Computed values

diaspore (AlO(OH)) (Pnma), on the r2SCAN structure | RPA | incompressibility: 145 GPa; vs experimental value: bulk modulus = 145.3 GPa (ultrasonics by Haussühl)
calcium hydroxide (P-3m1) | r2SCAN0, Reuss's bound, as under hydrostatic pressure | incompressibility: 31 GPa; vs experimental value: bulk modulus = 31.6 GPa (single crystal, Brillouin scattering)
buetschliite (C2CaK2O6) | PET-MAD, Reuss's bound at 300 K, on a structure that the potential relaxed and DFT didn't | incompressibility: 42 GPa; vs experimental value: bulk modulus = 48.8 GPa (single crystal, 298 K, single-crystal synchrotron XRD in helium to 6 GPa)
211 MAX phase AlCNb2 | HSEsol | incompressibility: 191 GPa; vs experimental value: bulk modulus = 165 GPa (sound velocities)
rock-salt hafnium carbide (Fm-3m) | revTPSS | incompressibility: 249 GPa; vs experimental value: bulk modulus = 242 GPa (room-temperature experiment of Brown et al. 1966)
rock-salt CaSe (Fm-3m) | r2SCANh | incompressibility: 52 GPa; vs experimental value: bulk modulus = 51 GPa
chalcopyrite CuInSe2 (I-42d) | r²SCAN | incompressibility: 61 GPa; vs experimental value: bulk modulus = 53.6 GPa (chalcopyrite)
body-centered tetragonal niobium dioxide (I41/a) | vdW-DF2 | incompressibility: 197 GPa; vs experimental value: bulk modulus = 234.55 GPa (tetragonal, 298 K, isothermal, Hill average from single-crystal constants, ultrasonic pulse)
lutetium nickel borocarbide (I4/mmm) | r²SCAN | incompressibility: 204 GPa
zinc-blende ZnSe (F-43m) | optB86b-vdW | incompressibility: 61 GPa; vs experimental value: bulk modulus = 64.7 GPa (zincblende, low-temperature limit)
hexagonal lanthanum oxide (P-3m1) | optB88-vdW | incompressibility: 119 GPa; vs experimental value: bulk modulus = 113 GPa (A-type hexagonal)
gahnite (zinc aluminate) | vdW-DF2 | incompressibility: 176 GPa; vs experimental value: bulk modulus = 201.7 GPa (normal spinel, high-pressure powder X-ray diffraction)
rock-salt niobium carbide | rVV10 | incompressibility: 287 GPa; vs experimental value: bulk modulus = 300 GPa (room-temperature experiment of Brown et al. 1966)
galena (PbS) (Fm-3m) | r2SCANh | incompressibility: 60 GPa; vs experimental value: bulk modulus = 59.33 GPa (rock salt, single crystal, from stiffness constants)
α-tin selenide (Pnma) | MS2, Reuss's bound, as under hydrostatic pressure | incompressibility: 33 GPa; vs experimental value: bulk modulus = 31.1 GPa (alpha-SnSe, GeS type, orthorhombic Pnma, synchrotron powder XRD in DAC)
zinc-blende cadmium selenide (F-43m) | rVV10 | incompressibility: 46 GPa; vs experimental value: CdSe (P63mc): bulk modulus = 53 GPa